DFT results

gamma-Si3N4 in Fd-3m by HSE06 -> length of lattice vector a 7.711 Å, crystallographic density Dx 4.064 g cm⁻³, nearest-neighbor distance averaged over all atoms 1.799 Å, average distance from Si to its 4 nearest neighbors 1.838 Å [measured: a = 7.738 Å (γ, spinel), density = 4 g/cm³ (γ)]
tetragonal ordered Si₀.₅Ge₀.₅ in P4₃22, uniaxially strained by -1.2% along [001] by HSE06 -> calculated minimum direct energy gap 0.871 eV
CdZn5S4Se2 in P3m1, +4.5% shear strain between [0001] and [11-20] by r2SCAN -> static dielectric constant ε0 9.1
tetragonal LiAlSe₂ in I4̄2d by PET-OMat-S+D3(BJ) (machine-learned potential) -> enthalpy of formation -1.08 eV atom⁻¹
tetragonal Rb₂CdF₄ in I4/mmm, +1.6% (001) biaxial strain, out-of-plane dimension fixed by HSEsol -> calculated band-gap energy 5.81 eV
trigonal Cs₂ZrCl₆ in P3̄m1, +1.5% strain along the [11̄00] axis, no transverse cell relaxation by HSE06 -> calculated band-gap energy 5.04 eV [measured: Cs2ZrCl6 (Fm-3m): optical gap = 4.77 eV (nanostructure, UV-visible absorption onset)]
monoclinic BiSbV₂O₈ in P2 by r2SCAN -> maximum zone-centre vibrational frequency of the computational cell 902.2 cm-1, BiVO₄–SbVO₄ mixing energy (C2 endmembers as reference) 5.725 meV atom⁻¹
monoclinic Mg₂V₂O₇ in C2/m by PBEsol -> enthalpy of formation -2.59 eV atom⁻¹ [measured: Mg2V2O7 (P-1): formation enthalpy = -2835 kJ/mol (298 K, Kubaschewski's thermochemical tables)]
Ga5AlP3Sb3 in P3m1, on the lattice of Ga5AlP3As3 by r2SCAN -> nearest-neighbor distance averaged over all atoms 2.371 Å, mean distance d_avg of the 4 nearest atoms from the Sb site 2.487 Å
monoclinic BaTa₂O₆ in C2/m by LDA -> cell volume per atom 15.1 Å3/atom
monoclinic Be₂Mg₂Se₃S in Cm by r2SCAN (remark: doubtful) -> harmonic mean of the directional hole effective masses 0.557 m0
cubic La₃CoSn in Pm3̄m, +1.6% equibiaxial strain in (111) by HISS+SOC -> N(E) within ~0.2 eV of EF 0.581 states/eV per atom, E_strain 5.092 meV atom⁻¹, average in-plane normal stress (+ tensile, − compressive) 1.709 GPa
orthorhombic Cu₂SiS₃ in Cmc2₁, +2.25% equibiaxial strain in (010) by r²SCAN-L -> cell volume per atom 18.0 Å3/atom
orthorhombic LaRuC₂ in Amm2 by PBEsol (remark: without LO-TO splitting) -> highest-frequency Γ mode without LO–TO splitting 1261 cm-1
tetragonal ScCoFeGe₂ in I4̄m2, -2.25% equibiaxial strain in (001) by LDA (remark: without LO-TO splitting) -> highest-frequency Γ mode without LO–TO splitting 359 cm-1
MgPtSn in F-43m by HSE06 -> compression modulus 101 GPa
tetragonal PbCoCu₂O₄ in P4/mmm by PBEsol (remark: without LO-TO splitting) -> highest-frequency Γ mode without LO–TO splitting 563 cm-1
CsPbBr3 in I4/mcm, +0.8% biaxial strain in the (110) plane by MACE-MPA-0 (machine-learned potential) -> cell volume per atom 42.8 Å3/atom [measured: unstrained CsPbBr3 (Pnma): volume = 39.83 Å³/atom (diffraction)]
tetragonal RbK₂WS₄ in I4̄2m by r2SCAN -> cell volume per atom 29.7 Å3/atom
Ta3Co4Rh in Cmmm by HSE06 -> enthalpy of formation 0.04 eV atom⁻¹
tetragonal BaIrCoB₂ in I4̄m2 by r²SCAN+rVV10 -> N(E) within ~0.4 eV of EF 0.339 states/eV per atom
SnGe3STe3 in Pm by r2SCAN -> compression modulus 30 GPa
tetragonal Cs₂MoF₅ in P4/mmm, +1.5% equibiaxial strain in (001) by r2SCAN (remark: not the ground state) -> cell volume per atom 23.6 Å3/atom
orthorhombic K₂TlCl₃ in Immm by PBEsol -> calculated minimum direct energy gap 3.866 eV